DFT results

crystal  space group  case  theory  result  expt.
rhombohedral thallium trifluoride  R-3c  -  r2SCAN  volume 16 Å³/atom  TlF3 (Pnma): volume = 12.40 Å³/atom (diffraction)
CsGeCl3  I-43m  -  r2SCAN+rVV10  formation energy -1.6 eV/atom  -
IrPS  Pmn21  temperature: 300  r2SCAN  lattice thermal conductivity in its best direction at 300 K by the Boltzmann equation in r2SCAN 71.10 W/(m K); mean lattice thermal conductivity with one isotope of each element at 300 K by the Boltzmann equation in r2SCAN 53.72 W/(m K); share of the heat-carrying phonons' scattering that is by four-phonon collisions at 300 K by the Boltzmann equation in r2SCAN 1.9 %; free path beyond which half of the heat is carried at 300 K by the Boltzmann equation in r2SCAN 219.5 nm; lattice thermal conductivity along a at 300 K by the Boltzmann equation in r2SCAN 71.10 W/(m K); lattice thermal conductivity along b at 300 K by the Boltzmann equation in r2SCAN 42.11 W/(m K)  -
triclinic Li6Nb2O7  P-1  -  r2SCAN+rVV10  largest acousto-optic figure of merit for longitudinal sound 14.79 10⁻¹⁵ s³/kg; largest Brillouin figure n⁷p²/ρv 1624 10⁻⁹ m² s/kg; change of the mean refractive index with pressure 5.03 10⁻³ per GPa; largest stress-optic coefficient 13.88 per TPa  -
monoclinic Si13As9  C2/m  (0 0 1) surface plane  r2SCAN  surface energy 0.2 J/m2  -
orthorhombic LaSiP3  Pna21  temperature: 300  HSE06  lattice thermal conductivity in its best direction at 300 K by the Boltzmann equation in HSE06 8.80 W/(m K); mean lattice thermal conductivity with one isotope of each element at 300 K by the Boltzmann equation in HSE06 5.86 W/(m K); share of the heat-carrying phonons' scattering that is by four-phonon collisions at 300 K by the Boltzmann equation in HSE06 3.9 %; free path beyond which half of the heat is carried at 300 K by the Boltzmann equation in HSE06 53.8 nm; lattice thermal conductivity along a at 300 K by the Boltzmann equation in HSE06 5.52 W/(m K); lattice thermal conductivity along b at 300 K by the Boltzmann equation in HSE06 3.00 W/(m K)  -
Nb9AuIn  I4mm  spin-orbit: if heavy  Eliashberg theory (on r2SCAN's linear response, with PBEsol's spin-orbit correction)  superconducting temperature by isotropic Eliashberg theory 6.8 K; superconducting temperature by anisotropic Eliashberg theory in r2SCAN, with any correction for spin-orbit coupling 6.9 K; electron-phonon coupling λ 0.94; logarithmic mean energy of the phonons that couple in r2SCAN, with any correction for spin-orbit coupling 11.4 meV; Sommerfeld coefficient γ in r2SCAN, with any correction for spin-orbit coupling 42.20 mJ/(mol K²); London penetration depth without defects in r2SCAN, with any correction for spin-orbit coupling 59 nm  -
triclinic Ba8Al16O31  P1  -  r2SCAN  shear modulus 44 GPa; Young's modulus 114 GPa  -
tetragonal InAlSb2  I-42d  temperature: 300, bands: hse06, carriers: electrons, doping: 19  r2SCAN's bands fitted to HSE06's (with spin-orbit coupling)  band gap of the bands used, in HSE06 with spin-orbit coupling 1.15 eV  -
Cu2ZnGeTe4  Pc  temperature: 600, bands: hse06, carriers: holes, doping: 19  r2SCAN's bands fitted to HSE06's (with spin-orbit coupling)  band gap of the bands used, in HSE06 with spin-orbit coupling 0.60 eV  -
IrIn3  P42/mnm  -  r2SCAN+rVV10  shear modulus 56 GPa; Young's modulus 141 GPa  -
cubic lanthanum gallium garnet  Ia-3d  -  r2SCAN  bulk modulus 161 GPa  -
hexagonal V2WC3  P63/mmc  (10-12) surface plane  r2SCAN  work function 4.2 eV  -
hexagonal YCu4Zn  P-6m2  spin-orbit: if heavy  r2SCAN  resistivity at 300 K of a square wire 8 nm wide in r2SCAN, with any correction for spin-orbit coupling 18.1 μΩ cm  -
TlLuAu2Br6  P1  -  HSEsol  static dielectric constant 8  -
TlTa3O8F2  Cmmm  -  HSE06  net magnetic moment 0.0 μB/atom  -
Cs11BaYZr5As12  P1  -  HSE06  theoretical band gap 1.3 eV  -
Li12Mg4Pd5Ge5Te3  R3m  (0001) surface  r2SCAN+rVV10  surface energy 0.4 J/m2  -
cubic KTi2F6  Fm-3m  -  r2SCAN, for the best-conducting or the mean polarisation  energy of the lowest plasmon for the best-conducting or the mean polarisation 1.63 eV  -
orthorhombic CdZnAs2  Pca21  -  r2SCAN+rVV10  theoretical least direct gap 0.59 eV  -
orthorhombic ReRuB4  Pmma  -  r2SCAN  volume 9 Å³/atom  -
Pb15TiO17  Pmm2  -  r2SCAN+rVV10  net magnetic moment 0.0 μB/atom  -
tetragonal NaLiCa4Sb2O2  I4/mmm  carriers: both  HSE06 with spin-orbit coupling where it matters, at 300 K  density-of-states mass of the electrons in HSE06 0.23 mₑ; density-of-states mass of the holes in HSE06 0.28 mₑ  -
monoclinic Zn7(CN2)6(OH)F  Cm  -  r2SCAN+rVV10  bulk modulus 69 GPa  -
GaAl3O6  R3  temperature: 300, grain: 20, mass of: Ga, mass: 27.0  Boltzmann equation in r2SCAN, with Ga's mass set to 27  share of the lattice thermal conductivity that is tunnelling between modes at 300 K by the Boltzmann equation in r2SCAN, with one element's mass changed 2.18 %; share of the heat-carrying phonons' scattering that is by four-phonon collisions at 300 K by the Boltzmann equation in r2SCAN, with one element's mass changed 3.1 %; free path beyond which half of the heat is carried at 300 K by the Boltzmann equation in r2SCAN, with one element's mass changed 49.0 nm; lattice thermal conductivity along a at 300 K by the Boltzmann equation in r2SCAN, with one element's mass changed 26.16 W/(m K); lattice thermal conductivity along b at 300 K by the Boltzmann equation in r2SCAN, with one element's mass changed 26.16 W/(m K); lattice thermal conductivity along c at 300 K by the Boltzmann equation in r2SCAN, with one element's mass changed 27.36 W/(m K)  -
orthorhombic WTe2I  Pmmn  -  r2SCAN+rVV10  density 7.91 g/cm³; energy above competing phases 74 meV/atom; cohesive energy 3.78 eV/atom; states at Fermi level 0.36 per eV per atom  -
trigonal NaSrMg  P3m1  compare: mixture  PBEsol  volume in PBEsol 34.95 Å³ per atom; formation energy in PBEsol -0.026 eV per atom  -
PKU-5 (Al4B6O15)  -  temperature: 300  r2SCAN  lattice thermal conductivity along c at 300 K by the Boltzmann equation in r2SCAN 22.58 W/(m K); ratio of the lattice thermal conductivity to the linear expansion at 300 K in r2SCAN 3.62 MW/m  -
cubic Pd6HfO8  Fm-3m  -  r2SCAN with the gap of HSE06, with independent particles  film's extinction coefficient k at 248 nm 1.43; film's refractive index n at 248 nm 2.08  -
hexagonal Hf5Si3B  P63/mcm  -  r2SCAN  formation energy -0.8 eV/atom  -
monoclinic GeNbWO5N  Cc  -  r2SCANh  theoretical band gap with spin-orbit coupling 1.84 eV; energy above competing phases 113 meV/atom  -
trigonal Ca2FePdH6  P-3m1  -  r2SCAN  net magnetic moment 0.0 μB/atom  -